First-principles data

* ordered W0.75Mo0.25O3 in Pmm2, under biaxial strain of +2.25% in the (001) plane: DFT (PBE) (remark: doubtful) hole mass (harmonic mean over directions) 1.770 m_e, energy relative to the unstrained cell 18.23 meV/atom
* ordered InGa0.5Al0.5O3 in Cm: LAK (remark: doubtful) hole mass (harmonic mean over directions) 2.101 m_e
* Al3As2Sb in P3m1: DFT (PBEsol) hole mass (harmonic mean over directions) 0.224 m_e, shear modulus (Hill average) 34.81 GPa, Young's modulus (Hill average) 88.45 GPa, elastic constant C11 116.4 GPa, elastic constant C12 40.15 GPa
* ordered Mg0.8Zn0.2O in I4/m, under biaxial strain of +2% in the (001) plane: DFT-LDA (remark: doubtful) hole mass (harmonic mean over directions) 2.524 m_e
* ordered Ga0.75Al0.25P0.25As0.75 in Amm2, uniaxial [010] strain of +0.8%: DFT (PBE) hole mass (harmonic mean over directions) 0.121 m_e, energy relative to the unstrained cell 0.457 meV/atom, uniaxial stress, positive in tension 0.865 GPa
* LiZnAs (lithium zinc arsenide) in F-43m, same cell size and shape as LiZnP: DFT (PBE) hole mass (harmonic mean over directions) 0.152 m_e, shear modulus (Hill average) 49.52 GPa, Young's modulus (Hill average) 124.8 GPa, elastic constant C11 138.7 GPa, elastic constant C12 60.78 GPa
* CdGa2S4 (cadmium thiogallate) in Fd-3m, same cell size and shape as CdIn2S4: DFT (PBEsol) hole mass (harmonic mean over directions) 0.775 m_e; vs experiment: unstrained CdGa2S4 (I-4): hole mass = 0.59 m_e (single crystal, 10 K, analysis of measured exciton spectra)
* BaCaTiSnO6 in I-4, same cell size and shape as SrCaTiSnO6: DFT (PBE) (remark: doubtful) hole mass (harmonic mean over directions) 1.450 m_e